{"formula": "Ta2O5", "sg": "Pmmn", "expt.": "Ta2O5 (Pmmm): volume 12.73 Å³/atom (diffraction)", "xc": "MACE-MPA-0 (machine-learned potential)", "volume per atom [Å3/atom]": 14.2}
{"formula": "TiMoRh3Co3", "sg": "P-4m2", "xc": "MACE-MPA-0 (machine-learned potential)", "remark": "without LO-TO splitting", "highest optical phonon frequency at Γ [1/cm]": 233}
{"formula": "PdNiGeSi", "sg": "Pm, No. 6", "xc": "optB86b-vdW", "remark": "doubtful: it includes the strain energy of another functional's geometry", "formation energy per atom [eV/atom]": -0.43}
{"formula": "SnSi5Ge6", "sg": "Cm", "xc": "DFT (PBE)", "harmonic mean of the directional hole effective masses [m_e]": 0.101}
{"formula": "NiAuSn₈", "sg": "C222, No. 21", "xc": "SevenNet-l3i5 (machine-learned potential)", "formation energy per atom [eV/atom]": -0.09}
{"formula": "lithium indium oxide (LiInO₂)", "sg": "P4/mmm, No. 123", "case": "started as P4mm", "xc": "TPSS", "remark": "doubtful: it includes the strain energy of another functional's geometry", "formation energy per atom [eV/atom]": -1.43}
{"formula": "Ti₃MoRuCo", "sg": "P4mm, No. 99", "case": "+0.5% biaxial strain in the (001) plane", "xc": "DFT (PBE)", "total magnetic moment per atom [μB per atom]": 0.05}
{"formula": "tetradymite-type Sb₂SeTe₂", "case": "+3% biaxial strain in the (0001) plane", "xc": "MACE-MPA-0+D3(BJ) (machine-learned potential)", "strain-induced change in total energy [meV atom⁻¹]": 8.407, "avg. in-plane stress (+ = tension) [GPa]": 1.487}
{"formula": "KHgCl₃", "sg": "Pm-3m, No. 221", "xc": "rVV10", "DOS within ~0.2 eV of EF [states/eV per atom]": 0.083}
{"formula": "YInN₂", "sg": "Pmmn, No. 59", "xc": "DFT-LDA", "remark": "doubtful: it includes the strain energy of another functional's geometry", "total-energy difference E − E(ordered Cmmm) [meV atom⁻¹]": -21.70}
{"formula": "AlInGa₂P₃As", "sg": "Ima2, No. 46", "xc": "DFT (PBEsol)", "mass density [g/cc]": 4.228, "average nearest-neighbor distance [Å]": 2.401, "lattice constant a [Å]": 7.925, "lattice parameter b [Å]": 7.914, "c lattice constant [Å]": 11.25}
{"formula": "InSbSe₂Te", "sg": "R3m, No. 160", "case": "-1% biaxial strain in the (0001) plane", "xc": "PBEsol+D3(BJ)", "strain-induced change in total energy [meV atom⁻¹]": 1.495, "avg. in-plane stress (+ = tension) [GPa]": -0.857}
{"formula": "GeZrTa₂O₈", "sg": "P-4m2, No. 115", "xc": "DFT (PBE)", "electron band mass [m_e]": 0.77}
{"formula": "V3Re", "sg": "P4/mmm", "xc": "r2SCAN meta-GGA", "DOS within ~0.2 eV of EF [states/eV per atom]": 1.071, "average vF [10⁵ m/s]": 3.917}
{"formula": "IrNbS", "sg": "Pmn2₁, No. 31", "case": "on the lattice of IrSbS", "xc": "HSE06@PBE", "remark": "doubtful", "theoretical smallest valence-to-conduction band gap at the same k-point [eV]": 1.223}
{"formula": "MgPtTiO₄", "sg": "Imma, No. 74", "case": "+2% uniaxial strain along [001], other dimensions held", "xc": "DFT (PBEsol)", "strain-induced change in total energy [meV atom⁻¹]": 2.197, "σ (uniaxial, tension positive) [GPa]": 3.375}
{"formula": "SiGe5N8", "sg": "R-3m", "case": "+6.75% shear strain between [11-20] and [1-100]", "xc": "HSE06@PBE", "theoretical band gap [eV]": 2.69}
{"formula": "Fe2STe", "case": "sheet, +4.8% uniaxial strain in its plane, at right angles to a shortest lattice vector", "xc": "BLYP", "remark": "doubtful", "work function [eV]": 4.14}
{"formula": "cubic PTO", "case": "started as Pmmm", "xc": "mBJ", "theoretical smallest valence-to-conduction band gap at the same k-point [eV]": 2.292}
{"formula": "ZrTi₃Si₄", "sg": "Pm, No. 6", "xc": "revTPSS", "remark": "doubtful: it includes the strain energy of another functional's geometry", "formation energy per atom [eV/atom]": -0.90}
{"formula": "TlIn₂", "sg": "P6/mmm, No. 191", "case": "on the lattice of TlBi2", "xc": "r2SCAN meta-GGA", "remark": "doubtful: differences from other cells or methods may come from unequal k-meshes, smearings or other settings; without LO-TO splitting", "highest optical phonon frequency at Γ [1/cm]": 67}
{"formula": "chromium sesquisulfide (Cr₂S₃)", "sg": "R-3, No. 148", "xc": "r2SCAN meta-GGA", "volume per atom [Å3/atom]": 17.2}
{"formula": "TiGeO₄", "sg": "Cmmm, No. 65", "xc": "PET-OMat-S (machine-learned potential)", "volume per atom [Å3/atom]": 10.3}
{"formula": "Ru₃Rh₂NiAl₆", "sg": "Immm, No. 71", "xc": "SevenNet-l3i5 (machine-learned potential)", "formation energy per atom [eV/atom]": -0.87}
{"formula": "WC", "sg": "Fm-3m", "expt.": "WC (P-6m2): bulk modulus 384 GPa (multi-anvil XRD equation of state)", "xc": "PET-MAD-S 1.6 (machine-learned potential)", "compression modulus [GPa]": 337}
{"formula": "CdHgCl₂Br₂", "sg": "Pm, No. 6", "xc": "PET-OMAD-S+D3(BJ) (machine-learned potential)", "total energy with respect to the P21/m configuration with 0% unlike-atom pairs [meV atom⁻¹]": -0.238}
{"formula": "Na₂ZnTe₂", "sg": "P2₁/c, No. 14", "xc": "MS2", "remark": "doubtful: it includes the strain energy of another functional's geometry", "formation energy per atom [eV/atom]": -0.73}
{"formula": "t-hafnia", "expt.": "HfO2 (phase not stated): band gap 5.65 eV (indirect)", "xc": "PBE0", "theoretical band gap [eV]": 7.08}
{"formula": "Sc₂ReO₅", "sg": "P4/n, No. 85", "case": "on the lattice of Y2ReO5", "xc": "HSE06 hybrid DFT", "theoretical smallest valence-to-conduction band gap at the same k-point [eV]": 2.017}
{"formula": "PbSi₇C₈", "sg": "P3m1, No. 156", "xc": "DFT (PBE)", "volume per atom [Å3/atom]": 11.4}
{"formula": "TaNbW₂", "sg": "C2/m, No. 12", "case": "C2/m order with 44% unlike pairs", "xc": "optB88-vdW", "volume per atom [Å3/atom]": 16.9}
{"formula": "tantalum phosphide (TaP)", "sg": "P-6m2, No. 187", "case": "-1.5% biaxial strain in the (11-20) plane", "xc": "DFT (PBE)", "DOS within ~0.2 eV of EF [states/eV per atom]": 0.153, "average vF [10⁵ m/s]": 4.227, "strain-induced change in total energy [meV atom⁻¹]": 9.030, "avg. in-plane stress (+ = tension) [GPa]": -5.943}